DFT results

* Hf2N in P42/mnm: revPBE volume 15.8 Å³/atom
* Sr2RuMnO6 in I4/m: PBE+U volume 12.4 Å³/atom
* Sr2ScNbO6 in Amm2, #38, under biaxial strain of +3% in the (010) plane: MACE-MPA-0 (machine-learned potential) volume 14.5 Å³/atom
* Pt5PdGe2Si in Amm2, #38, P = 3 GPa: DFT-PBEsol volume 14.6 Å³/atom
* SnSi5Ge6 in Cm: MACE-MPA-0 (machine-learned potential) volume 22.8 Å³/atom
* BaSrSnTiO6 in F-43m, #216, P = 5 GPa: DFT-PBEsol volume 12.6 Å³/atom
* MoAg in Pmma, #51: rev-vdW-DF2 volume 16.4 Å³/atom
* 10H-zinc monosulfide, under biaxial strain of -0.8% in the (0001) plane: DFT-r2SCAN volume 19.3 Å³/atom; vs lab value: unstrained ZnS (10-layer polytype, P63mc): volume 19.76 Å³/atom (diffraction)
* zincblende gallium(III) antimonide, +3% strain applied along the [111] axis: rev-vdW-DF2 volume 30.7 Å³/atom
* Rb2PdC2 in P-3m1, #164, under biaxial strain of -1.5% in the (0001) plane: PET-MAD-S 1.6+D3(BJ) (machine-learned potential) volume 24.9 Å³/atom; vs lab value: unstrained Rb2PdC2 (P-3m1): volume 26.30 Å³/atom (diffraction)
* CaCuP in P63/mmc, #194, under biaxial strain of +1% in the (0001) plane: DFT-r2SCAN volume 18.6 Å³/atom
* Ti2InC in P63/mmc, -1.5% biaxial strain in the (11-20) plane: DFT-PBEsol volume 14.3 Å³/atom
* Sr2TiNbO6 in I4/m, #87, -1% strain applied along the [100] axis: MACE-MPA-0 (machine-learned potential) volume 12.9 Å³/atom
* SnZnO2 in R-3m, at 12 GPa: DFT-PBEsol volume 11.6 Å³/atom
* AgAl in Cmmm, #65: DFT-r2SCAN volume 16.7 Å³/atom; vs lab value: AgAl (R-3m): volume 17.18 Å³/atom (diffraction)
* Fe2OSe in Cmmm, +1% biaxial strain in the (001) plane: DFT-PBEsol volume 13.2 Å³/atom
* ordered Mg0.5Zn0.5O in P3m1, #156: DFT (LDA) volume 11.6 Å³/atom
* CsCl-type potassium bromide: DFT (LDA) volume 28.2 Å³/atom; vs lab value: KBr (Fm-3m): volume 35.94 Å³/atom (diffraction)
* In2GaAlO6 in R3: SevenNet-0+D3(BJ) (machine-learned potential) volume 11.0 Å³/atom
* ZrOSe in P213: DFT-PBEsol volume 16.2 Å³/atom
* Ag3AuCu2Sn2 in Pm, +1.5% biaxial strain in the (010) plane: PET-MAD-S 1.6 (machine-learned potential) volume 17.7 Å³/atom
* ordered Ga0.4Al0.6As in I-4m2, #119, under biaxial strain of +0.8% in the (001) plane: GFN1-xTB (tight binding) volume 22.7 Å³/atom
* zincblende Si0.5Ge0.5: AM05 volume 21.2 Å³/atom
* GdIn in Pm-3m, #221: DFT-r2SCAN volume 27.2 Å³/atom; vs lab value: volume 28.09 Å³/atom (diffraction)
* Cd2SbCl in P3m1, #156: DFT-PBE volume 30.9 Å³/atom
* α-quartz silicon(IV) oxide: DFT (LDA) volume 11.5 Å³/atom; vs lab value: volume 12.55 Å³/atom (diffraction)
* In2SbAl2As5 in R3m, #160: PET-MAD-S 1.6 (machine-learned potential) volume 27.1 Å³/atom
* In2YAlN4 in Pm, #6: PET-OMAD-S (machine-learned potential) volume 14.6 Å³/atom
* BaLu2Zr in P-6m2, #187: DFT-PBEsol volume 30.2 Å³/atom
* Mo2CoS4 in C2/m, -0.75% biaxial strain in the (010) plane: DFT-PBE volume 15.1 Å³/atom; vs lab value: unstrained Mo2CoS4 (C2/m): volume 15.82 Å³/atom (diffraction)
* rocksalt germanium(II) sulfide: DFT-r2SCAN volume 19.6 Å³/atom; vs lab value: GeS (Pnma): volume 20.48 Å³/atom (diffraction)
* VO2 (vanadium(IV) oxide) in I4/m, #87: DFT-PBE volume 12.1 Å³/atom; vs lab value: VO2 (P21/c): volume 9.79 Å³/atom (diffraction)